- Ti2FePdSb2 (space group I-42d, tetragonal), external pressure of 10 GPa: HSE06 theoretical smallest direct gap 1.442 eV
- Ni2Pt (space group P-3m1, trigonal): rMS-RPBEl volume 12.4 Å³ per atom
- TaNbZn4Tl2 (space group P4/mmm), +1% biaxial strain in the (110) plane: r2SCAN strain normal to the (110) plane -0.662 %
- RbLi2CrO4 (space group I-42m, tetragonal), without spin polarization: PBEsol theoretical band gap 0.00 eV
- Zr4TaC4 (space group I4/m, tetragonal): PET-OMAD-S (machine-learned potential) shear modulus (Hill average) 120.1 GPa, Young's modulus (Hill average) 295.4 GPa, elastic constant C11 384.6 GPa, elastic constant C12 81.22 GPa, elastic constant C13 80.07 GPa, elastic constant C33 388.3 GPa
- SiF4 (silicon(IV) fluoride) (space group C2/c, monoclinic): HSE06+D3 (remark: doubtful: two programs disagree under rev-vdW-DF2) volume 15.1 Å³ per atom [expt.: SiF4 (I-43m): volume 15.83 Å³/atom (diffraction)]
- Li2BeSiTe4 (space group P1), +3% biaxial strain in the (001) plane: HSE06 theoretical band gap 1.30 eV
- MgPt4Ni2Pd2 (space group Imm2, orthorhombic): r2SCAN net magnetic moment 0.32 μB per atom
- La2Y2O4I3Br (space group I4mm, tetragonal), fixed La2Bi2O4I3Br cell: HSE06+D3 theoretical smallest direct gap 4.738 eV
- HgTe (space group F-43m): r2SCAN volume 35.6 Å³ per atom [expt.: volume 34.01 Å³/atom (diffraction)]
- Ti6CdSn (space group Pmm2, orthorhombic): r2SCAN volume 17.9 Å³ per atom
- ZrMo3V2N6 (space group P3m1, trigonal): r2SCAN+rVV10 density of states within about 0.4 eV of the Fermi level 0.440 states/eV per atom
- SnGe12Si (space group R3m, rhombohedral), external pressure of 6 GPa: PET-OMAD-S (machine-learned potential) volume 21.6 Å³ per atom
- Ta2Co (space group I4/mcm, tetragonal), -0.8% uniaxial deformation along [001]: PBEsol theoretical band gap 0.00 eV [expt.: unstrained Ta2Co (C16, I4/mcm): band gap 0 eV (a metal, no gap)]
- TiMoCo6 (space group P4/mmm, tetragonal), P4/mmm ordered phase, 33% dissimilar pairs: SevenNet-0 (machine-learned potential) energy relative to the Fm-3m order 40.50 meV/atom
- YAgSi (space group P63/mmc, hexagonal): HSE06 (remark: without LO-TO splitting) highest zone-center phonon frequency 303 cm⁻¹
- AlAsSiS (space group P3m1, trigonal), (0001) in-plane biaxial strain of -0.5%: HSE06+D3 theoretical smallest direct gap 2.886 eV, hole mass (harmonic mean over directions) 0.551 m_e, median energy of the optical transitions 5.888 eV, energy relative to the unstrained cell 0.565 meV/atom, mean in-plane stress, positive in tension -0.756 GPa
- Cu2Co8In5Ga (space group I4/mmm): PBEsol+SOC density of states within about 0.4 eV of the Fermi level 1.046 states/eV per atom, largest spin moment on one atom 1.106 μB, largest orbital moment on one atom, in size 0.108 μB
- MgNbRuAl (space group F-43m): r2SCAN (remark: without LO-TO splitting) highest zone-center phonon frequency 369 cm⁻¹
- MoAsF6 (space group R-3, rhombohedral): MACE-MPA-0 (machine-learned potential) lowest optical phonon at the zone centre (negative if imaginary) 100.1 cm⁻¹
- W2Co3Ag3 (space group Amm2, orthorhombic): EAM (force field) (remark: without LO-TO splitting) highest zone-center phonon frequency 233 cm⁻¹
- Cd5Hg3S8 (space group P3m1), P3m1 order with 38% unlike pairs: r2SCAN volume 25.7 Å³ per atom
- Mg3In2Sn3 (space group Immm, orthorhombic): PBEsol density of states within about 0.2 eV of the Fermi level 0.415 states/eV per atom
- LaCuAuSn2 (space group I-4m2, tetragonal): r2SCAN+SOC density of states within about 0.2 eV of the Fermi level 0.285 states/eV per atom
- Ni2B (space group I4/mcm): BEEF-vdW density of states within about 0.2 eV of the Fermi level 0.636 states/eV per atom
- CaSbO3 (space group R-3, rhombohedral), sheared by +4.5% between the [11-20] and [0001] axes: r2SCAN median energy of the optical transitions 6.489 eV, energy relative to the unstrained cell 4.717 meV/atom, shear stress 2.408 GPa
- Sn2S3Te (space group P3m1): HSE06+D3(BJ) density of states within about 0.2 eV of the Fermi level 0.175 states/eV per atom
- Se (elemental selenium) (space group C2/c, monoclinic): SOGGA mean electron effective mass 0.23 electron masses
- BaIn4O7 (space group Pmmn, orthorhombic): SevenNet-l3i5 (machine-learned potential) (remark: without LO-TO splitting) highest zone-center phonon frequency 566 cm⁻¹
- Ti3STe5 (space group P3m1, trigonal), (0001) in-plane biaxial strain of +3%: BEEF-vdW density of states within about 0.2 eV of the Fermi level 0.586 states/eV per atom
- GaAlBi2 (space group P63mc, hexagonal): HSE06+D3(BJ) theoretical band gap 0.00 eV
- C12H14N4O2 (space group P21/c, monoclinic): r2SCAN+D3(BJ) theoretical smallest direct gap 3.401 eV